First-principles data

DFT (PBEsol) gives InAl₂N₃ in Cc, No. 9 a reciprocal of the direction-averaged inverse hole effective mass of 0.708 m_e. DFT (PBEsol) gives zinc-blende ZnS in F4̄3m, No. 216 an average high-frequency dielectric constant of 6.086. Experimentally, it has an electronic permittivity of 5.07 (zincblende). DFT (PBEsol) predicts that Pb₂ZrTiO₆ in P4/mmm, No. 123 (remark: without LO-TO splitting) has a maximum zone-center phonon frequency (no LO-TO splitting) of 794 cm⁻¹. DFT (PBEsol) predicts that Ge3As4 in I-43d (+1.6% biaxial strain in the (001) plane) (remark: without LO-TO splitting) has a maximum zone-center phonon frequency (no LO-TO splitting) of 263 cm⁻¹. DFT (PBEsol) gives La2AlNiO6 in P4/mmm (-0.5% biaxial strain in the (001) plane) a lattice strain Δd/d_0 of the (001) planes of 0.317 %. DFT (PBE) predicts that GaFeO3 in Pm-3m has a density of states within about 0.2 eV of the Fermi energy of 0.358 states/eV per atom, a spin polarization near the Fermi level of -10.38 % and a largest single-site spin moment (m_max) of 2.316 μB. In experiments on GaFeO3 (Pc2_1n, Pna21), the ordered moment is 3.9 μB (for Fe, Fe1 site). DFT (PBE) gives WMoN₂ in P3m1, No. 156 a formation energy of -0.31 eV per atom. MEAM (force field) gives C36 TiCo2 in P63/mmc (-1% uniaxial strain along [0001]) a volume per atom of 12.1 Å³/atom. Measurements on unstrained TiCo2 (Fd-3m) find a volume of 12.55 Å³/atom (diffraction). revPBE gives wurtzite SiGe (remark: doubtful: it includes the strain energy of another functional's geometry) a relative energy E_rel (reference: I4̄m2 structure) of -326.2 meV/atom. DFT-LDA predicts that Pb₂TiTaO₆ in P4/mmm, No. 123 (+1% uniaxial deformation along [100]) (remark: doubtful) has a largest single-site spin moment (m_max) of 0.001 μB. DFT (PBE) predicts that MgSc₇ in P6̄m2, No. 187 (under biaxial strain of +2.4% in the (0001) plane) has a density of states within about 0.2 eV of the Fermi energy of 1.878 states/eV per atom. DFT (PBEsol) gives Mg₈S₇Se in P3m1, No. 156 (+1% uniaxial deformation along [0001]) an average transverse strain of -0.296 %. AM05 gives γ-CuBr in F-43m a reciprocal of the direction-averaged inverse hole effective mass of 0.431 m_e. Experiment gives CuBr (F-43m) a hole mass of 1.4 m_e. DFT (PBE) gives Ba2H6CoO6 in P21/c (+3.6% biaxial strain in the (010) plane) a longest Co–X distance (X = first-shell neighbor) of 2.139 Å and a lattice strain Δd/d_0 of the (010) planes of -3.486 %. DFT (PBEsol) predicts that BaGa₂As₂ in P2₁/c, No. 14 (at 4.5 GPa) has a longest As–X distance (X = first-shell neighbor) of 2.549 Å and a volumetric strain of -8.818 %. DFT (PBE) gives CsYTi₂O₆ in P4/mmm, No. 123 an electron effective mass of 0.62 m_e. HSEsol gives Sc₃InAl₂N₆ in Cm, No. 8 (under biaxial strain of -1.5% in the (001) plane) a calculated minimum direct band gap of 2.285 eV. DFT (PBEsol) predicts that ZrWN₂ in P3̄m1, No. 164 has a density of states within about 0.2 eV of the Fermi energy of 0.293 states/eV per atom. r2SCAN meta-GGA gives Y2InGaSe6 in P-3m1 a formation energy of -1.06 eV per atom. RPBE predicts that cubic Na₂S (biaxially strained by +1.6% in the (001) plane, cell otherwise fixed) has an elastic strain energy of 2.424 meV/atom and an avg. in-plane stress (+ = tension) of 0.944 GPa. r2SCAN meta-GGA predicts that Ge₉Si in I4̄m2, No. 119 (+1.2% [001]/[100] shear strain) has a calculated minimum direct band gap of 0.578 eV. r2SCAN meta-GGA predicts that TaNbV₂O₁₀ in Pm, No. 6 has a formation energy of -2.70 eV per atom. DFT (PBEsol) gives W₃Mo₄ in R3m, No. 160 a volume per atom of 15.5 Å³/atom. DFT (PBE) gives BaLaGaO4 in I4mm a formation energy of -2.63 eV per atom. HSEsol gives a freestanding sheet of SnMgO₂ (uniaxial Δa/a_0 = +3% at fixed transverse dimensions, with a the shortest lattice vector) (remark: doubtful) a conduction band minimum below the vacuum level of 1.23 eV. DFT (PBEsol) gives zinc-blende HgSe in F-43m (+4.5% biaxial strain in the (001) plane, other dimensions held) an average nearest-neighbour interatomic distance of 2.736 Å, a d_min(Hg–first shell) of 2.736 Å and a longest Hg–X distance (X = first-shell neighbor) of 2.736 Å. DFT (PBEsol) predicts that InGa₅SbAs₅ in P3m1, No. 156 (under biaxial strain of +2% in the (0001) plane) has a volume per atom of 25.3 Å³/atom. rev-vdW-DF2 predicts that HfReS3Se in P3m1 (+4.5% shear strain between [1-100] and [0001]) has a density of states within about 0.2 eV of the Fermi energy of 0.456 states/eV per atom. DFT (PBE) predicts that a freestanding sheet of MoS₂ (uniaxial ε = -2% along the shortest lattice translation) has an average nearest-neighbour interatomic distance of 2.402 Å, a separation of the outermost nuclei along the surface normal of 3.142 Å, a d_min(S–first shell) of 2.402 Å, a longest S–X distance (X = first-shell neighbor) of 2.420 Å and an in-plane transverse strain of 0.478 %. PBE+U predicts that LiCoNbO₄ in P4₃22, No. 95 has an a-axis lattice constant of 6.164 Å and a cell length c of 8.481 Å. r2SCAN+rVV10 gives GeBi3SbTe7 in P3m1 (+2.4% uniaxial strain along [11-20]) a calculated band-gap energy of 0.38 eV. DFT (PBEsol) gives GeSi₉ in I4̄m2, No. 119 a D_calc of 2.667 g/cm³, an average nearest-neighbour interatomic distance of 2.357 Å, an a-axis lattice constant of 3.856 Å, a cell length c of 27.25 Å and an average nearest-neighbor distance at the 4-coordinate Ge site of 2.385 Å.